DFT results

1. trigonal Al1 Cu2 Ga1 O4 in P-3m1, no. 164: GW (G0W0@PBE) calculated E_gap 2.6 eV; vs expt.: CuAl0.5Ga0.5O2 (alloy, R-3m): band gap 2.84 eV (optical absorption)
2. tetragonal Al4 Cu1 Ru2 in I4/mmm, no. 139: r2SCAN K_0 143 GPa
3. trigonal Be3 S4 Te2 Zn3 in P3m1, no. 156, +1.5% equibiaxial strain in (0001): HSE06 lattice constant a 3.880 Å, unit-cell edge length c 18.62 Å, density ρ 4.151 g/cc, avg. NN distance r_NN 2.266 Å, distance from zinc to the closest atom in its first coordination shell 2.342 Å, maximum distance from Zn to its first-shell neighbors 2.642 Å
4. orthorhombic C2 Hf1 N5 Nb6 in Imm2, no. 44: HSE06 DOS within ~0.4 eV of E_F 0.328 states/eV per atom
5. Al2Ga2S5Se in C2: r2SCAN volume 18 A^3/atom
6. tetragonal B2 In3 N4 P1 in I-4m2, no. 119: PET-OMAD-S (machine-learned potential) min. optical phonon freq. at Γ (imag. as negative) -301.8 cm-1
7. Ca2TaO3 in Immm, at 8 GPa: mBEEF DOS within ~0.2 eV of E_F 0.382 states/eV per atom
8. monoclinic C16H28N2O2Zn in C2, no. 5: r2SCAN+D3(BJ) (remark: doubtful: the cell isn't fully relaxed) ΔH_f -0.3 eV atom⁻¹
9. tetragonal B1 Fe2 Ni1 in I-4, no. 82, uniaxial strain ε = +1% along [001]: r2SCAN lattice constant a 8.520 Å, unit-cell edge length c 4.276 Å, density ρ 7.755 g/cc, avg. NN distance r_NN 2.129 Å, distance from boron to the closest atom in its first coordination shell 2.115 Å, maximum distance from B to its first-shell neighbors 2.242 Å
10. trigonal Ag1 Au1 Ni1 Sn1 in P3m1, no. 156, pressure: 10 GPa: HSEsol calculated E_gap 0.0 eV
11. Nb6MoPd in I4/mmm, -1.5% biaxial strain in the (110) plane: r2SCAN lattice constant a 4.601 Å, unit-cell edge length c 12.90 Å, density ρ 9.245 g/cc, avg. NN distance r_NN 2.799 Å, distance from palladium to the closest atom in its first coordination shell 2.799 Å, maximum distance from Pd to its first-shell neighbors 2.799 Å
12. orthorhombic Ge2 Mo1 Si2 Ti1 in F222, no. 22: r2SCAN K_0 154 GPa
13. monoclinic O4 Ru1 in C2/c, no. 15, +2% equibiaxial strain in (001): evGW0@r2SCAN calculated minimum vertical band gap 5.371 eV
14. tetragonal Ce1 O1 P1 Pt1 in P4/nmm, no. 129, pressure: 16 GPa: revTPSS DOS within ~0.2 eV of E_F 0.903 states/eV per atom
15. rhombohedral C2 Ge1 Si4 in R3m, no. 160: vdW-DF3-opt2 DOS within ~0.4 eV of E_F 0.180 states/eV per atom
16. tetragonal As2 Pd1 Sr1 Zn1 in I-4m2, no. 119: HSE06 DOS within ~0.2 eV of E_F 0.356 states/eV per atom
17. cubic Mo4 Ta1 Ti1 in F-43m, no. 216: SOGGA DOS within ~0.2 eV of E_F 0.715 states/eV per atom
18. trigonal Hg1 Se1 Si1 in P3m1, no. 156, pressure: 3 GPa: PBEsol DOS within ~0.2 eV of E_F 0.304 states/eV per atom, average Fermi velocity 8.709 10⁵ m/s
19. ScZr4TiPb4 in P4/m: PET-OMat-S (machine-learned potential) polycrystalline shear modulus in the Voigt-Reuss-Hill approximation 49.23 GPa, Hill Young's modulus E_H 125.0 GPa, single-crystal elastic constant C11 142.2 GPa, single-crystal elastic constant C12 64.12 GPa, single-crystal elastic constant C13 66.14 GPa, single-crystal elastic constant C33 138.2 GPa
20. orthorhombic Ba2 Pd1 Ru1 Zn1 in Imm2, no. 44: PBEsol DOS within ~0.2 eV of E_F 0.498 states/eV per atom
21. cubic K1 Nb1 O3 in Pm-3m, no. 221, uniaxial ε_[001] = +1%, ε_⊥ = 0: PBEsol threshold energy for strong absorption (10 per micrometer) 2.382 eV, power reflection coefficient at 589 nm 24.64 %, n(589 nm) 2.971, extinction coefficient κ (λ = 589 nm) 0.037, n(193 nm) 1.713; vs expt.: unstrained K1 Nb1 O3 (Amm2): refractive index 2.3
22. tetragonal Co4 Fe1 Ni5 in P4/mmm, no. 123, at the lattice parameters of Mn5FeCo4: SevenNet-l3i5 (machine-learned potential) single-crystal elastic constant C11 154.0 GPa, single-crystal elastic constant C12 244.9 GPa, single-crystal elastic constant C13 223.5 GPa, single-crystal elastic constant C33 216.8 GPa, single-crystal elastic constant C44 166.0 GPa
23. Hf3Ti2Se9Te in P3m1, -4.5% uniaxial strain along [11-20], other dimensions held: r2SCAN+D3(BJ) E_strained − E_unstrained 20.55 meV atom⁻¹, uniaxial stress σ (positive in tension) -6.032 GPa
24. Sn3HfS3Se5 in P3m1: PBEsol threshold energy for strong absorption (10 per micrometer) 1.719 eV, power reflection coefficient at 589 nm 37.80 %, n(589 nm) 3.943, extinction coefficient κ (λ = 589 nm) 0.961, n(193 nm) 1.578, extinction coefficient κ (λ = 193 nm) 2.557
25. triclinic Al1 As4 B1 Ga6 N4 in P1, no. 1, +1.5% equibiaxial strain in (001): PBEsol E_strained − E_unstrained 4.337 meV atom⁻¹, average of the two in-plane principal stresses (tension taken as positive) 2.892 GPa
26. monoclinic Au1 Bi3 Na2 S8 Zr1 in C2/m, no. 12: PET-OMat-S (machine-learned potential) K_0 30 GPa
27. tetragonal Cl1 O4 Sb2 Sc1 in P4/mmm, no. 123: PBEsol K_0 93 GPa
28. orthorhombic Cu1 Mg1 Ru1 Zn1 in Pmmm, no. 47, +2.4% equibiaxial strain in (001): HSE06 DOS within ~0.2 eV of E_F 0.257 states/eV per atom, average Fermi velocity 7.201 10⁵ m/s
29. zinc-blende BeS in F-43m, +2% biaxial strain in the (001) plane: PBEsol+D3(BJ) volume 14 A^3/atom
30. cubic Li1 Pb1 Rh1 Ti1 in F-43m, no. 216: HSE06 calculated minimum vertical band gap 2.000 eV, polycrystalline shear modulus in the Voigt-Reuss-Hill approximation 50.66 GPa, Hill Young's modulus E_H 135.0 GPa, single-crystal elastic constant C11 180.0 GPa, single-crystal elastic constant C12 111.1 GPa, single-crystal elastic constant C44 65.60 GPa
31. tetragonal Ba2 Ge4 Ni1 Pt1 Ru2 in P-4m2, no. 115: rSCAN DOS within ~0.2 eV of E_F 0.311 states/eV per atom
32. monoclinic S3 Sb2 in P2_1/m, no. 11: PBEsol+D3(BJ) (remark: doubtful) electron effective mass m* 0.31 m_0